Simulation summary

Formula	Symmetry	System	Method	Remark	ω_max(Γ) [1/cm]	experimental value
TlAlS2	I4/mcm	-	r2SCAN meta-GGA	without LO-TO splitting	500	-
KSrRhH6	F-43m	+1% biaxial strain in the (110) plane	DFT (PBEsol)	without LO-TO splitting	1879	-
barium titanium sulfide	Cmmm	-	PET-OMat-S (machine-learned potential)	without LO-TO splitting	338	BaTiS3 (hexagonal room-temperature phase, P63cm): highest zone-centre phonon = 385 cm⁻¹ (300 K, polarized Raman)
AuAlS2	C2/c	+1.5% biaxial strain in (001), no Poisson relaxation	DFT (PBEsol)	without LO-TO splitting	441	-
Y4LiZn	P4/mmm	-	HSE06 hybrid DFT	without LO-TO splitting	346	-
silica	Pnma	-	SevenNet-0 (machine-learned potential)	without LO-TO splitting	879	SiO2 (P42/mnm): highest zone-centre phonon = 966.2 cm⁻¹ (Raman)
HfZrTi2Ni4Ge4	Pm	+3.38% shear, axes [010] and [001]	r2SCAN meta-GGA	without LO-TO splitting	294	-
Al4PAs2Sb	P-4m2	-	DFT (PBEsol)	without LO-TO splitting	407	-
Rh5Ni	P4/mmm	-	BEEF-vdW	without LO-TO splitting	243	-
B2 IrAl	Pm-3m	-	HSE06 hybrid DFT	without LO-TO splitting	293	-
SnWS2Te2	P-6m2	-	rVV10	without LO-TO splitting	320	-
Ge2BiAsSe5	Cm	-	PET-OMat-S (machine-learned potential)	without LO-TO splitting	214	-
ZrSnSSe3	P3m1	at 0.5 GPa	HSE06+D3	without LO-TO splitting	320	-
MgPt2Ga	P4/mmm	-	HSE06 hybrid DFT	without LO-TO splitting	303	-
lanthanum scandate	P-6m2	-	SOGGA	without LO-TO splitting	650	-
Zr2PtPd	Cmmm	-	DFT (PBEsol)	without LO-TO splitting	215	-
wurtzite GaN	P63mc	-	DFT (PBEsol)	without LO-TO splitting	678	highest zone-centre phonon = 692 cm⁻¹ (300 K, inelastic x-ray scattering)
Cs2AlBr5	P4/mmm	-	HSE06 hybrid DFT	without LO-TO splitting	314	-
Fe5Ga	C2/m	uniaxial strain ε = +2.4% along [010]	PET-OMat-S (machine-learned potential)	without LO-TO splitting	308	-
MgCo2B2	I4/mmm	-	DFT (PBEsol)	without LO-TO splitting	577	-
SrPbSn2O6	R3	uniaxial strain ε = -1.6% along [0001]	r2SCAN meta-GGA	without LO-TO splitting	612	-
MgZrRu4	F-43m	(001) plane strained biaxially by +3%	PET-OMAD-S (machine-learned potential)	without LO-TO splitting	293	-
Rb5AuI4	I4/mmm	+1.5% biaxial strain in the (001) plane, other dimensions held	r2SCAN meta-GGA	without LO-TO splitting	92	-
BaCaSe2	P6_3/mmc	at the lattice parameters of BaCaS2	DFT-LDA	without LO-TO splitting	283	-
stannite copper manganese tin sulfide	I-42m	-	PET-OMat-S (machine-learned potential)	without LO-TO splitting	317	-
HgCdSTe	R3m	-	DFT (PBEsol)	without LO-TO splitting	257	-
K4TlF5	I4	at the lattice parameters of Rb4TlF5	r2SCAN meta-GGA	without LO-TO splitting	194	-
Ba2CuNiO4	C2/m	(001) plane strained biaxially by -2%	HSE06 hybrid DFT	without LO-TO splitting	593	-
Au7Cu	Fm-3m	-	r2SCAN meta-GGA	without LO-TO splitting	160	-
Ag2Tl2S3Se	C2	-	r2SCAN meta-GGA	without LO-TO splitting	268	-
Ca2GeSe4	Ama2	at the lattice parameters of Sr2GeSe4	DFT (PBEsol)	without LO-TO splitting	276	-
Ga4P2AsSb	I-42m	-	PET-OMAD-S (machine-learned potential)	without LO-TO splitting	331	-